Calculated properties

Compound & Space group & Case & Functional & Remark & Result & experimental value \\
\hline
Ni & Fm$\bar{3}$m, cubic & palladium at a substitutional site (PdNi), 1/27 substitution & GGA-PBE & - & lattice constant a 3.539 Å; mean distance from the doped site to its 12 nearest neighbours 2.541 Å; change in volume per atom 1.738 % & - \\
WRu$_3$ (0001) & P6$_3$/mmc, hexagonal & 6.5 Å thick layer & PET-OMAD-S (machine-learned potential) & - & surface energy 2.84 J/m² & - \\
Si$_4$GeC$_3$ & P$\bar{4}$3m, cubic & phosphorus dopant on a germanium site (PGe), 1/4 substitution & GGA-PBEsol & doubtful: it includes the strain energy of another functional's geometry & substitution energy -2.51 eV & - \\
Ta$_2$O$_5$ (010) & Cmmm, orthorhombic & 19.5 Å thick layer & GGA-PBEsol & - & electron affinity 4.79 eV & Ta2O5 (phase not stated): electron affinity 3.3 eV \\
rock-salt RbCl & Fm-3m & - & r2SCAN meta-GGA & - & volume 35.8 Å³ per atom & volume 35.63 Å³/atom (diffraction) \\
Ge$_2$SSe & Pmc2$_1$, orthorhombic & nanosheet, thickness 1 layer & DFT-LDA & - & cleavage energy 0.54 J/m² & - \\
tetragonal perovskite BaTiO$_3$ & - & - & PBE+U & - & volume 13.3 Å³ per atom & volume 12.85 Å³/atom (diffraction) \\
PtNiAl2 & Pmmm & (110) surface, 4.2 Å film & r2SCAN meta-GGA & doubtful: it includes the strain energy of another functional's geometry & surface energy 1.51 J/m² & - \\
HfSn2Se6 & C2/m & - & HSE06@PBE & - & calculated band gap 0.68 eV & - \\
CrIrCoPb & F$\bar{4}$3m, cubic & - & PET-OMat-S (machine-learned potential) & without LO-TO splitting & top optical phonon 193 cm⁻¹ & - \\
WPt (001) & Pmma, orthorhombic & 10.0 Å thick layer & SevenNet-l3i5 (machine-learned potential) & - & surface energy 1.44 J/m² & - \\
CdInAlO$_4$ & Imma, orthorhombic & neutral cadmium on the indium site (CdIn), cell size N$_{atoms}$ = 28 & PBE+D3 & - & calculated widest gap near the Fermi level 1.014 eV; calculated gap between filled and empty levels 0.000 eV & - \\
Re$_2$B & I4/mcm, tetragonal & iron dopant on a rhenium site (FeRe), 1/16 substitution & GGA-PBE & - & density of states within about 0.4 eV of the Fermi level 0.527 states/eV per atom & - \\
α-Ga$_2$O$_3$ (10$\bar{1}$1) & - & 8.3 Å thick layer & GGA-PBEsol & - & ionization potential 7.39 eV & - \\
wurtzite AlN & P6$_3$mc, hexagonal & - & GGA-PBE & - & energy of formation -1.37 eV per atom & formation enthalpy -318 kJ/mol, or -1.65 eV/atom (hexagonal, 298.15 K) \\
MgZnO$_2$ (001) & I4$_1$/amd, tetragonal & 10.6 Å thick layer & SevenNet-l3i5 (machine-learned potential) & - & surface energy 0.68 J/m² & - \\
FePtNi$_6$ & Fm$\bar{3}$m, cubic & - & DFT-LDA & - & net moment 0.86 μB per atom & - \\
CuPt-ordered In$_2$PAs (11$\bar{2}$0) & - & 6.3 Å thick layer & GGA-PBE & - & ionization potential 4.97 eV & - \\
Si$_3$Ge$_5$ & P1, triclinic & - & TPSS & doubtful: it includes the strain energy of another functional's geometry & energy of mixing from Si and Ge in the Ia-3 structure 30.08 meV/atom & - \\
cubic antiperovskite Na$_3$OCl & - & neutral oxygen self-interstitial (O$_\text{i}$), cell size N$_{atoms}$ = 40 & GGA-PBEsol & - & calculated gap between filled and empty levels 0.000 eV & - \\
2H-WSSe & - & nanosheet, 2 layers thick & DFT-LDA & doubtful & ionization potential 5.91 eV & - \\
Li$_2$HfF$_6$ & P$\bar{3}$1m, trigonal & neutral hafnium self-interstitial (Hf$_\text{i}$), 27 atoms per supercell, pure elements as reference & MS2 & doubtful: it includes the strain energy of another functional's geometry & defect formation energy 4.85 eV & - \\
Lu$_2$LaYB$_{16}$ & Pm, monoclinic & - & SCAN & - & density of states within about 0.4 eV of the Fermi level 0.107 states/eV per atom & - \\
CoNiGeSi & P21 & - & SevenNet-l3i5 (machine-learned potential) & - & energy of formation -0.38 eV per atom & - \\
LaYGeI$_2$ & P2/m, monoclinic & - & PET-OMAD-S+D3(BJ) (machine-learned potential) & - & energy of formation -1.42 eV per atom & - \\
KAgGeF6 & F-43m & In substituting for Ge, 1 in 4 & PET-OMat-S (machine-learned potential) & - & substitution energy 1.12 eV & - \\
GeSi4C & P3m1 & - & GGA-PBE & - & density of states within about 0.2 eV of the Fermi level 0.120 states/eV per atom & - \\
SbSeI & Pnma, orthorhombic & - & GGA-PBEsol & - & energy of formation -0.41 eV per atom & formation enthalpy -77.31 kJ/mol (powder, 298 K, electromotive force) \\
HfTiO$_4$ (010) & P2$_1$/m, monoclinic & 3.6 Å thick layer & HSEsol & - & calculated band gap 5.38 eV & HfTiO4 (orthorhombic, Pbcn): optical gap 3.42 eV (film, annealed, indirect allowed transition, XPS Hf:Ti 0.38:0.62, optical absorption) \\
PtTe2 & P-3m1 & neutral Te vacancy, 27-atom cell, Te-rich & PET-OMAD-S (machine-learned potential) & - & defect formation energy 2.03 eV & - \\
MoFeCuMg & P4mm & - & RPBE & - & calculated band gap 0.00 eV & - \\
TaW & Pm$\bar{3}$m, cubic & neutral tantalum on the tungsten site (TaW), cell size N$_{atoms}$ = 32 & GGA-PBEsol & - & density of states within about 0.4 eV of the Fermi level 0.752 states/eV per atom & - \\